DFT results

Within PBE, the (1 1 1) surface of Ru (elemental ruthenium) (Fm3̄m) (17.6 Å film) is found to have a density of states within about 0.2 eV of the Fermi energy of 1.241 states/eV per atom. Within r²SCAN, ordered NiGe₀.₂₅Si₀.₇₅ (Pm) is found to have a heat of formation of -0.41 eV atom⁻¹. Aluminum at the zinc position in CaZn₂As₂ (P3̄m1) (1 in 12) was studied in PET-OMat-S+D3(BJ) (machine-learned potential), where its ΔE_sub equals 0.18 eV. In experiments on TiCl3 (P63/mcm), a = 6.27, c = 5.82 Å (powder). Within PBE+D3(BJ), beta-titanous chloride is found to have a lattice parameter a of 6.180 angstrom and a c of 5.644 angstrom. Within PBEsol, the (110) surface of TiWRu2 (P4/mmm) (6.3 Å film) is found to have a workfunction of 4.64 eV. Within HSE06@PBE, SrCaZn₄P₄ (C2/m) is found to have a theoretical energy gap of 1.56 eV. Within PBEsol, CaPd₂As₂ (P4/mmm) is found to have a density of states within about 0.4 eV of the Fermi energy of 0.435 states/eV per atom. The (112̄0) surface of ZnSiN₂ (zinc silicon nitride) (R3m) (7.6 Å film) was studied in HSE06@PBE, where its theoretical energy gap equals 2.57 eV. Within PBEsol, SrZn2Cu3 (P6/mmm) is found to have a heat of formation of -0.13 eV atom⁻¹. The (112̄0) surface of ordered InAs₀.₇₅Sb₀.₂₅ (P3m1) (8.9 Å film) was studied in PBE+D3(BJ), where its EA equals 3.85 eV. Hf₃MoN₄ (Pmn2₁) was studied in r²SCAN, where its theoretical energy gap equals 0.00 eV. Experimentally, SnSe (SOL-B) has a formation enthalpy of -22.6 kcal/mol, or -0.49 eV/atom (298 K). rocksalt stannous selenide was studied in PBEsol, where its heat of formation equals -0.45 eV atom⁻¹. The (1 1 0) surface of TiSi (titanium monosilicide) (Fm3̄m) (7.1 Å film) was studied in PET-OMAD-S (machine-learned potential), where its surface energy γ equals 2.08 J/m2. LiBaBi (P6̄m2) was studied in PBEsol, where its heat of formation equals -0.82 eV atom⁻¹. Within HSE06@PBE, a freestanding sheet of SrPbBr₂I₂ (C2/m) (2 layers) is found to have an EA of 3.58 eV. Within AM05, In substituting for Au in Au2Cu (P-3m1) (1 in 18) is found to have a density of states within about 0.4 eV of the Fermi energy of 0.292 states/eV per atom. The (112̄0) surface of ordered InP₀.₅Sb₀.₅ (P3m1) (6.7 Å film) was studied in PBE, where its mean nearest-neighbor separation equals 2.631 angstrom, its extent of the slab's atomic coordinates along the surface normal equals 5.240 angstrom and its shortest nearest-neighbor distance equals 2.530 angstrom. Experiment gives WSi2 (I4/mmm) a plasma energy of 1.8 eV (along c, optical). WSi₂ (tungsten silicide) (Fmmm) was studied in PBE, where its density of states within about 0.4 eV of the Fermi energy equals 0.136 states/eV per atom, its direction-averaged Drude plasma frequency equals 2.706 eV and its directionally averaged resistivity–mean free path product equals 48.69 10⁻¹⁶ Ω m². The (001) surface of tetragonal BaO2 (I4/mmm) (13.8 Å film) was studied in HSE06@PBE, where its EA equals 1.65 eV. Within WC, SrSn₂Pb (P4/mmm) (remark: doubtful: the cell and its end members may not have kept one structure) is found to have a ΔH_mix relative to SrPb₃ (Pm3̄m) and SrSn₃ (Pm3̄m) of 4.125 meV atom⁻¹. Within PBEsol, Bi substituting for W in WMo3N4 (P-3m1) (1 in 4) is found to have a density of states within about 0.4 eV of the Fermi energy of 0.412 states/eV per atom. Co₃Au (Pm3̄m) was studied in LAK, where its magnetic moment equals 1.44 Bohr magnetons per atom. Within LDA, the (1 1 0) surface of rocksalt titanium(IV) carbide (4.6 Å film) is found to have a density of states within about 0.2 eV of the Fermi energy of 0.541 states/eV per atom. The (1 0 0) surface of ordered Ta₀.₅Nb₀.₅N (Imm2) (8.8 Å film) was studied in WC (remark: doubtful: it includes the strain energy of another functional's geometry), where its surface energy γ equals 3.48 J/m2. A neutral Se-on-S antisite (site 1 of 5) in Cd7S5Se2 (R3m) (42-atom cell, from the pure elements) was studied in PET-OMat-S (machine-learned potential), where its energy of formation equals 0.06 eV. Experimentally, IrO2 (P42/mnm) has a formation enthalpy of -250 kJ/mol. Within PBE, pyrite iridium(IV) oxide (remark: doubtful: it includes the strain energy of another functional's geometry) is found to have a heat of formation of -0.74 eV atom⁻¹. Within LDA, the (1 0 0) surface of ZnSiO₃ (zinc metasilicate) (C2/m) (5.9 Å film) is found to have an EA of 4.39 eV. The (10-10) surface of KSnAs (P63mc) (3.6 Å film) was studied in LDA, where its ionization potential equals 4.41 eV. In the lab, TiOs (Pm-3m) shows a = 3.077 Å (B2). Within PBEsol, B2 TiOs (Pm-3m) is found to have a lattice parameter a of 3.060 angstrom. Measurements on bulk GeS0.5Se0.5 (alloy, Pnma) find a band gap of 1.38 eV (polarised absorption and photoreflectance). Within HSE06@PBE, a freestanding sheet of ordered GeS₀.₅Se₀.₅ (P2₁/m) (3 layers) is found to have a theoretical energy gap of 1.56 eV. Within LDA, the (112̄0) surface of ordered InP₀.₅As₀.₅ (R3̄m) (7.8 Å film) (remark: doubtful: it includes the strain energy of another functional's geometry) is found to have a surface energy γ of 0.77 J/m2. Within PBE+D3(BJ), a freestanding sheet of CrMn₃O₈ (R3̄m) (1 layer) is found to have a magnetic moment of 0.92 Bohr magnetons per atom.